1. RbLuS2 [R-3m]: HSE06 hybrid DFT calculated lowest direct bandgap 4.14 eV
2. half-Heusler TiIrAs: HSE06 hybrid DFT calculated lowest direct bandgap 1.62 eV
3. GdFeO3-type BaZrS3: r2SCAN+rVV10 calculated lowest direct bandgap 1.02 eV [lab value: band gap = 1.96 eV (orthorhombic perovskite, single crystal, 80 K, photoluminescence)]
4. calcium beryllium zinc arsenide (CaBeZnAs2) [#164]: HSE06 hybrid DFT calculated lowest direct bandgap 1.95 eV